DFT results

| Formula | Symmetry | Case | lab value | Theory | Remark | Result |
|---|---|---|---|---|---|---|
| Nb3B4 | Immm | +1.5% shear strain between [010] and [001] | - | PBEsol | without LO-TO splitting | maximum zone-center phonon frequency (no LO-TO splitting) 759 cm⁻¹ |
| Rh2BaP2 | I4/mmm | - | - | r2SCAN+D3(BJ)+SOC | - | cell volume per atom 19.5 Å³/atom |
| Zr4Ag4AlGa3 | Imm2 | - | - | SevenNet-l3i5 (machine-learned potential) | - | formation energy per atom -0.35 eV per atom |
| TiCs2Se3 | Cmcm | +1% biaxial strain in the (010) plane | - | HSE06 | without LO-TO splitting | maximum zone-center phonon frequency (no LO-TO splitting) 361 cm⁻¹ |
| C40 VSi2 | P6222 | - | - | SevenNet-l3i5 (machine-learned potential) | - | ΔE (vs. P6422 phase) -3.16 meV atom⁻¹ |
| MnCu4Se4 | I-42m | at 16 GPa | - | N12 | - | cell volume per atom 16.1 Å³/atom |
| CuPdHfY | F-43m | - | - | PBEsol | - | bulk modulus B0 116 GPa |
| trigonal silver fulminate (AgNCO) | - | at 4 GPa | AgNCO (R-3) at ambient pressure: volume 16.27 Å³/atom (diffraction) | PET-OMat-S+D3(BJ) (machine-learned potential) | - | cell volume per atom 14.6 Å³/atom |
| HgNa2Se2 | I4/mmm | -0.8% biaxial strain in the (001) plane | - | r2SCAN | - | strain along the (001) plane normal 0.147 % |
| enargite-type copper thiophosphate | - | -0.8% biaxial strain in the (001) plane | unstrained Cu3PS4 (Pmn21): volume 17.52 Å³/atom (diffraction) | r2SCAN | - | cell volume per atom 16.9 Å³/atom |
| gold(III) phosphate | I-4 | on the lattice of AuAsO4 | - | r2SCAN | - | average nearest-neighbor distance 1.627 Å; mean bond length between the P site and its 4 nearest neighbours 1.550 Å |
| NbNiP2 | P63/mmc | - | - | LDA | - | formation energy per atom -0.85 eV per atom |